Computed values

formula  space group  system  method  remark  result  lab value
ordered Hf0.5Ti0.5N  C2/m  substitutional W impurity at the Hf site, 12.5% W-doped  PBE  -  D(E) averaged from about 0.4 eV below to about 0.4 eV above EF 0.384 states/eV per atom  -
CdZnS2  P3m1  (11-20) surface, 7.9 Å film  PBE  -  surface formation energy 0.3 J/m2  -
Al8Te2Se3S3  P3m1  -  PET-OMat-S+D3(BJ) (machine-learned potential)  -  mean atomic volume 25 Å³/atom  -
intermetallic Co2AlFe  P4/mmm  -  PBE  -  G_VRH 100.0 GPa; Young's modulus E in the Hill approximation 254.4 GPa; maximum atom-resolved spin moment 2.749 Bohr magnetons; CoFe–CoAl mixing energy (Pm-3m endmembers as reference) 4.334 meV per atom  CoFe0.5Al0.5 (Pm-3m): ordered moment = 2.68 μB (film, 10 nm, for Fe, 300 K, XMCD sum rules)
monoclinic AlNbO4  -  -  RPBE  doubtful: it includes the strain energy of another functional's geometry  formation energy per atom -2.6 eV/atom  -
lead tin oxide (Pb5SnO6)  Pm  two-dimensional (2D) nanosheet, 2L  rVV10  doubtful  ionisation energy 3.9 eV  -
Cs2SnBrCl5  I4mm  -  PBEsol  -  vt (polycrystal) 1.284 km/s; Debye temperature from elastic constants 134.4 K  -
ordered InAl0.5Ga0.5O3  R3  -  PBEsol  -  mean atomic volume 11 Å³/atom  -
ordered Hg0.8Zn0.2Te  I-4m2  (100)-oriented surface, 9.3-Å-thick slab  PBE  -  average nearest-neighbor distance 2.762 angstrom; distance between the top and bottom atomic planes of the slab 7.648 angstrom; shortest interatomic contact 2.633 angstrom  -
ordered AlP0.6Sb0.4  I-4m2  -  PBE  -  harmonic mean of the directional hole effective masses 0.265 m0  -
ordered NaCl0.6I0.4  C2/m  -  PW91  -  formation energy per atom -1.7 eV/atom  -
ordered MoTe0.5S1.5  -  two-dimensional (2D) nanosheet  LDA  -  EA 4.2 eV  -
ordered YSc2Al0.5In0.5N4  Fmmm  -  AM05  -  calculated E_gap 0.5 eV  -
tetradymite-type Bi2Se2Te  -  two-dimensional (2D) nanosheet, 1 ML  PBE+D3(BJ)  -  average nearest-neighbor distance 2.943 angstrom; thickness t measured between outermost atomic centres 7.321 angstrom; length of lattice vector a 4.204 angstrom  -
thorium iridium boride (ThIr3B2)  P6/mmm  substitutional Ru impurity at the Ir site, 1 of 18 replaced  r2SCAN  -  D(E) averaged from about 0.4 eV below to about 0.4 eV above EF 0.380 states/eV per atom  -
ordered In0.25Al0.75As0.25P0.25Sb0.5  Pmm2  neutral Al-on-In antisite, 32 atoms per supercell  HSE06@PBE  -  calculated maximum bandgap in the neighbourhood of the Fermi energy 1.113 eV; calculated occupied-unoccupied gap 1.113 eV  -
TaPtAl2  I4/mmm  -  WC  -  D(E) averaged from about 0.4 eV below to about 0.4 eV above EF 0.714 states/eV per atom  -
CuFeTi2O6  R3  Ga substituting for Ti (site 2 of 2), 1 in 8  PBEsol  -  substitution energy E_sub 4.4 eV  -
lanthanum yttrium scandium oxide (La2YScO6)  R3  -  PBE  -  density 5.660 g/cm^3; average nearest-neighbor distance 2.200 angstrom; length of lattice vector a 5.910 angstrom; lattice parameter c 14.77 angstrom; average distance from Y to its 6 nearest neighbors 2.268 angstrom; average distance from La to its 6 nearest neighbors 2.488 angstrom  -
trigonal Te  P3221  (0001)-oriented surface, 11.9-Å-thick slab  r2SCAN  doubtful: it includes the strain energy of another functional's geometry  surface formation energy 0.3 J/m2  -
SnBiSbTe4  -  two-dimensional (2D) nanosheet  PBEsol  -  ionisation energy 5.1 eV  -
TaNbN2  P-6m2  (11-20) surface, 7.4 Å film  PBEsol  -  surface formation energy 2.9 J/m2  -
ordered SnS1.8Se0.2  Cm  two-dimensional (2D) nanosheet, 2L  LDA  -  calculated minimum vertical band gap 1.000 eV  -
Li2ZrTeO6  R3  substitutional Ni impurity at the Li site (site 2 of 2), 1 of 8 replaced  r2SCAN  -  length of lattice vector a 5.181 angstrom; lattice parameter c 14.03 angstrom; mean distance between the dopant and its 3 nearest neighbours 2.034 angstrom; relative change in mean atomic volume 1.506 %  -